According to SevenNet-l3i5 (machine-learned potential), Ta$_6$VCr$_2$Co$_3$ [Immm] has a formation enthalpy of -0.16 eV atom⁻¹.
According to PET-MAD-S 1.6 (machine-learned potential), ferroelectric orthorhombic HfO$_2$ (under uniaxial strain of -1% in the [010] direction) has a strain-induced change in total energy of 1.180 meV/atom and a uniaxial stress σ (positive in tension) of -3.390 GPa.
According to DFT (r2SCAN), Hf$_2$TiMnAl$_3$ [P6mm] (under uniaxial strain of +1% in the [11$\bar{2}$0] direction) (remark: doubtful) has a total magnetic moment per atom of 0.31 μ_B/atom.
At the DFT (r2SCAN) level, Ag3SbO4 [P-43n] (-1% uniaxial strain along [110]) shows a ρ of 6.865 g/cm^3, a mean distance to the closest neighbouring atom of 2.069 angstrom, a shortest Sb–X distance (X in the first shell) of 1.897 angstrom, a longest Sb–neighbour distance in the first coordination sphere of 1.898 angstrom and an average transverse strain of 0.472 %.
According to MACE-MPA-0 (machine-learned potential), Hf$_4$TaW$_3$Si$_4$ [I$\bar{4}$2m] (-2.25% (001) biaxial strain, out-of-plane dimension fixed) has a min. optical phonon freq. at Γ (imag. as negative) of -71.64 1/cm.
According to PET-OMat-S (machine-learned potential), Ca$_4$La$_4$IrRu [I4/mmm] (remark: without LO-TO splitting) has a highest phonon wavenumber at q = 0 (without LO–TO splitting) of 215 1/cm.
At the hybrid DFT (HSE06) level, Y$_2$NiZnSi$_2$ [Pmm2] (under 10 GPa pressure) shows a N(E) within ~0.2 eV of E$_F$ of 0.380 states/eV per atom.
According to hybrid DFT (HSE06), K$_2$SrCd$_2$S$_4$ [C2/m] has a ρ of 3.417 g/cm^3, a mean distance to the closest neighbouring atom of 2.748 angstrom, a unit-cell edge length a of 16.18 angstrom, a lattice parameter b of 4.229 angstrom, a unit-cell edge length c of 7.875 angstrom and a lattice angle β of the conventional cell of 110.6 degrees.
At the DFT (PBEsol) level, CaLaZnIn [F$\bar{4}$3m] shows a Debye temperature Θ$_D$ from the average sound velocity of 245.9 K.
According to r2SCAN+rVV10, ThNI [P4/nmm] has a volume per atom of 26.1 Å³ per atom.
At the DFT (r2SCAN) level, wurtzite InSb [P63mc] (remark: without LO-TO splitting) shows a highest phonon wavenumber at q = 0 (without LO–TO splitting) of 175 1/cm. Experimentally, InSb (zinc blende, F-43m) has a highest zone-centre phonon of 180 cm⁻¹ (Raman spectroscopy).
According to GFN1-xTB (tight binding), Pb3GeSe4 [R-3m] has a bulk modulus B of 98 GPa.
According to PET-MAD-S 1.6 (machine-learned potential), Sn$_2$Pb$_3$S$_2$Te$_3$ [Cm] has a Hill shear modulus of 15.87 GPa, an E$_{Hill}$ of 39.80 GPa, a Poisson's ratio (Voigt–Reuss–Hill average) of 0.254, a polycrystalline longitudinal elastic wave velocity v$_l$ of 2.628 km/s, a shear sound speed (polycrystalline) of 1.510 km/s and a Debye temperature Θ$_D$ from the average sound velocity of 158.7 K.
At the EAM (force field) level, W$_2$Co$_3$Al [Cmmm] (remark: without LO-TO splitting) shows a highest phonon wavenumber at q = 0 (without LO–TO splitting) of 312 1/cm.
According to DFT (r2SCAN), BaCaN$_4$ [C2] (-2% (001) biaxial strain) has a volume per atom of 15.2 Å³ per atom.
At the DD-RSH-CAM level, CsKAg$_2$ZrS$_4$ [P2] (-1.2% (010) biaxial strain) shows a computed band-gap energy of 3.83 eV.